First-principles data

At the MACE-MPA-0 (machine-learned potential) level, V2TiSiC4 [No. 156] shows a volume of 12 Å³/atom.

According to SCAN, Ga4P2AsSb [No. 25] has a volume of 23 Å³/atom.

At the PET-MAD-S 1.6+D3(BJ) (machine-learned potential) level, MgZnO2 [No. 141] shows a volume of 9 Å³/atom.

At the rev-vdW-DF2 level, La6AsP2Sb3 [No. 12] shows a volume of 31 Å³/atom.

According to r²SCAN+rVV10, Y2RuCoZn [Imm2] has a volume of 19 Å³/atom.

Experimentally, MgO (Fm-3m) has a volume of 9.35 Å³/atom (300 K, diffraction). According to DFT (r2SCAN), MgO [Pm-3n] has a volume of 14 Å³/atom.

According to DFT-PBEsol, MgCdZn4O6 [No. 156] has a volume of 12 Å³/atom.

In the lab, CV2 (Pbcn) shows a volume of 10.99 Å³/atom (diffraction). According to DFT (r2SCAN), CV2 [No. 164] has a volume of 11 Å³/atom.

At the DFT-PBEsol level, W2TiSi2C5 [R3m] (+1% uniaxial strain along [0001]) shows a volume of 12 Å³/atom.

According to PET-OMAD-S (machine-learned potential), Cs2CaCd2Se4 [C2/m] has a volume of 31 Å³/atom.

According to BEEF-vdW, Pt2CuZn [No. 225] has a volume of 14 Å³/atom.

According to PET-MAD-S 1.6 (machine-learned potential), Ga3P2As [No. 44] has a volume of 21 Å³/atom.

According to PET-OMAD-S (machine-learned potential), GaAl2As3 [No. 71] has a volume of 18 Å³/atom.

At the hybrid DFT (HSE06) level, HfTiNb8 [Cmmm] shows a volume of 18 Å³/atom.

At the DFT-PBEsol level, Be2Si2As3P [C2] shows a volume of 18 Å³/atom.

According to DFT (LDA), CaMgSe2 [No. 160] has a volume of 22 Å³/atom.